First-principles data

InAl7N5AsP2 (Pm) by GGA-PBEsol → arithmetic mean of the Voigt and Reuss shear moduli 55.38 GPa, polycrystalline Young's modulus (Hill) 143.9 GPa, highest zone-center phonon frequency of the computed cell 713.2 1/cm, E_mix (ref. InAl7N5P3 and InAl7N5As3, both Pm) -4.620 meV per atom, Poisson's ratio from the Hill-averaged bulk and shear moduli 0.299, Vickers hardness (empirical model) 8.363 GPa
AgBr3 (R-3m) by GFN1-xTB (tight binding) (remark: without LO-TO splitting) → highest phonon wavenumber at q = 0 (without LO–TO splitting) 201 1/cm
rock-salt PbSe (Fm-3m) by vdW-DF-cx → volume per atom 29.4 Å³/atom [lab value: volume = 28.45 Å³/atom (120 K, diffraction)]
CuAuPd (I4mm) by LAK (remark: doubtful: it relaxed to a cell whose proportions differ from the given one's by over 8%) → volume per atom 15.9 Å³/atom